Computed values

crystal & space group & system & functional & remark & result & lab value \\
\hline
rhombohedral CdGaSbSe & R3m & -3% equibiaxial strain in (0001) & r²SCAN & - & mean atomic volume 28 Å^3/atom & - \\
CdSnPAs & R3m & - & OFR2 & - & E_form -0.1 eV atom⁻¹ & - \\
trigonal LiPt₂Au₉ & P3̄m1 & - & LDA & - & mean atomic volume 16 Å^3/atom & - \\
KNbF6 & Fm-3m & - & r²SCAN & - & mean atomic volume 23 Å^3/atom & KNbF6 (P-4c2): volume 16.85 Å³/atom (diffraction) \\
orthorhombic V₄CN₃ & Pmm2 & - & MACE-MPA-0 (machine-learned potential) & - & softest optical mode frequency at q = 0 (negative if unstable) 167.5 cm^-1 & - \\
orthorhombic SrZrO₃ & Imma & - & PET-MAD-S 1.6+D3(BJ) (machine-learned potential) & - & mean atomic volume 14 Å^3/atom & SrZrO3 (Pnma): volume 13.79 Å³/atom (diffraction) \\
monoclinic AlGa₃TiO₈ & Cm & - & DD-PBE0+SOC & - & calculated direct band gap 5.101 eV & - \\
monoclinic Ga₂Al₂P₃Sb & C2 & at a pressure of 3 GPa & r²SCAN & - & mean atomic volume 22 Å^3/atom & - \\
trigonal TaNb₄CN₄ & P3m1 & - & TPSS & - & electronic density of states near the Fermi level (within about 0.2 eV) 0.306 states/eV per atom & - \\
tetragonal CsRbCa₂P₂ & P4mm & - & r²SCAN & - & m_e* 0.30 m_e & - \\
tetragonal Cs₂CuAuI₆ & I4/mmm & - & HSE06 & - & E_form -0.9 eV atom⁻¹ & - \\
rock-salt CaO & Fm3̄m & uniaxially strained by -3% along [110] & r²SCAN & - & E(ε) − E(0) 8.271 meV per atom; stress along the uniaxial loading direction (positive for tension) -6.224 GPa & - \\
rhombohedral MgGa₄P₄S & R3m & lattice fixed to that of CdGa₄P₄S & GGA-PBEsol & doubtful & total (electronic + ionic) dielectric constant 12 & - \\
orthorhombic NaLi₅H₄At₂ & C222 & - & HSE06 & - & E_form -0.7 eV atom⁻¹ & - \\
orthorhombic Ti₃C & Immm & - & SCAN+rVV10 & doubtful: it includes the strain energy of another functional's geometry & E_form -0.5 eV atom⁻¹ & - \\
monoclinic MoWSeS₃ & Cm & - & PET-OMAD-S+D3(BJ) (machine-learned potential) & - & highest phonon frequency at q = 0 for the cell used in the calculation 450.8 cm^-1; enthalpy of mixing ΔH_mix from the P6̄m2 end members MoWSe₄ and MoWS₄ 0.190 meV per atom & - \\
monoclinic BiSb₃Se₄Te₂ & Cm & - & r2SCAN+rVV10 & - & softest optical mode frequency at q = 0 (negative if unstable) 39.34 cm^-1 & - \\
Heusler Co2MnGa & Fm-3m & +4.5% uniaxial strain along [111], other dimensions held & HSE06 & - & electronic density of states near the Fermi level (within about 0.2 eV) 0.244 states/eV per atom; spin polarization ratio near the Fermi energy 3.47 %; highest spin magnetic moment among all atomic sites 4.071 Bohr magnetons & unstrained Co2MnGa (L21, Fm-3m): ordered moment 3 μB (for Mn) \\
monoclinic Cu₂CdPbS₂Se₂ & C2 & lattice fixed to that of Cu₂CdGeS₂Se₂ & r²SCAN & - & softest optical mode frequency at q = 0 (negative if unstable) 32.07 cm^-1 & - \\
tetragonal MgSe & P4/nmm & - & r2SCAN+D3(BJ) & - & mean atomic volume 23 Å^3/atom & - \\
GaBP2 & P-4m2 & -1.2% biaxial strain in the (110) plane & WC & - & E(ε) − E(0) 3.241 meV per atom; mean in-plane stress (negative in compression) -2.740 GPa & - \\
monoclinic CuAlSTe & Cc & +3% equibiaxial strain in (001) & GGA-PBEsol & doubtful & total (electronic + ionic) dielectric constant 11 & - \\
tetragonal V₂Ir₃Si & P4/mmm & - & GGA-PBEsol & - & ρλ figure of merit for basal-plane transport 7.944 10⁻¹⁶ Ω m²; ρλ along the c-axis 14.91 10⁻¹⁶ Ω m²; ν_VRH 0.279; aggregate compressional wave velocity V_P 5.799 km/s; isotropic aggregate V_S 3.209 km/s; Debye characteristic temperature from elastic data 449.7 K & - \\
monoclinic SnPbGe₄S₂Te₄ & Cm & - & HSE06 & - & calculated energy gap 0.8 eV & - \\
tetragonal La₂Co₂GeSi & P4mm & - & GGA-PBEsol & without LO-TO splitting & highest Γ-point phonon frequency 347 cm^-1 & - \\
orthorhombic BeGePAs & I2₁2₁2₁ & lattice fixed to that of BeSnPAs & HSE06 & - & calculated energy gap 1.6 eV & - \\
MoB3 & R-3m & - & optB88-vdW & - & mean atomic volume 9 Å^3/atom & - \\
hexagonal TaCuGe & P6₃/mmc & - & LAK & doubtful: it includes the strain energy of another functional's geometry & E_form 0.1 eV atom⁻¹ & - \\
tetragonal Hf₄ZrTiSn₂ & I4/mmm & - & GAM & - & E_form -0.3 eV atom⁻¹ & - \\
wurtzite InN & P63mc & +3% uniaxial strain along [1-100] & r²SCAN & - & mean lateral strain ε_lat -0.931 % & - \\
tetragonal LaAu₂Zn₂B & P4/mmm & - & GGA-PBEsol & - & softest optical mode frequency at q = 0 (negative if unstable) -68.75 cm^-1 & - \\
tetragonal TiMo₃ & P4/mmm & - & r²SCAN & - & E_form -0.1 eV atom⁻¹ & - \\